First-principles data

formula; symmetry; case; theory; remark; result; observed
MnFeCo2; P4mm; -; DFT-LDA; doubtful; "density of states within about 0.2 eV of the Fermi energy 1.555 states/eV per atom; Fermi velocity averaged over the Fermi surface 2.592 10⁵ m/s; spin polarization near the Fermi level -15.54 %; highest spin moment of any atom 1.333 μ_B"; -
tetragonal Os4EuB4; P4_2/n, No. 86; -; PBE+U; -; E_f -0.26 eV/atom; -
tetragonal Ga3N2As; I-4m2, No. 119; -; revPBE; -; atomic volume 15.7 A^3/atom; -
tetragonal V2CaSrO6; P4/mmm, No. 123; -; DFT (PBEsol); doubtful; highest spin moment of any atom 0.323 μ_B; -
monoclinic TaLuO4; Pc, No. 7; -; DFT (PBE); -; atomic volume 12.3 A^3/atom; TaLuO4 (P2/c): volume 11.92 Å³/atom (diffraction)
fcc Co; -; -; vdW-DF2; -; atomic volume 11.7 A^3/atom; volume 11.13 Å³/atom (diffraction)
trigonal ordered Ge0.75Si1.25C; P3m1, No. 156; at 1.5 GPa; DFT-LDA; -; atomic volume 13.8 A^3/atom; -
AuAg3; R-3m; -; DFT (PBE); -; E_f -0.02 eV/atom; -
monoclinic PtWS4; P2/m, No. 10; at 6 GPa; TPSS; -; atomic volume 17.4 A^3/atom; -
AuCu3Sn4; P2/m; at 3 GPa; DFT (PBE); -; density of states within about 0.2 eV of the Fermi energy 0.332 states/eV per atom; -
monoclinic BaO6BrCl; Cc, No. 9; +1.6% equibiaxial strain in (010); PBE+D3; doubtful; hole eff. mass (directional harmonic avg.) 6.223 m_e; -
cubic TaKO3; -; -; r2SCAN meta-GGA; -; "softest optical mode frequency at q = 0 (negative if unstable) -29.01 cm-1; average high-frequency dielectric constant 4.910; mean long-wavelength refractive index 2.216; optical anisotropy Δn (ne − no) 0.000"; electronic permittivity 4.592, refractive index 2.24 (cubic, single crystal, at 623 nm)
monoclinic SnSSe; C2, No. 5; -; DFT (PBEsol); -; CBM effective mass 0.33 m_e; -
monoclinic MoNb2ZrN4; P2/m, No. 10; uniaxial [010] strain of +0.8%; MACE-MPA-0 (machine-learned potential); -; atomic volume 11.1 A^3/atom; -
monoclinic Zn5HgS4Se2; Cm, No. 8; -; Stillinger-Weber (force field); -; atomic volume 21.7 A^3/atom; -
Ce2GaSb4As; I4mm; -; DFT (PBEsol); -; density of states within about 0.2 eV of the Fermi energy 0.936 states/eV per atom; -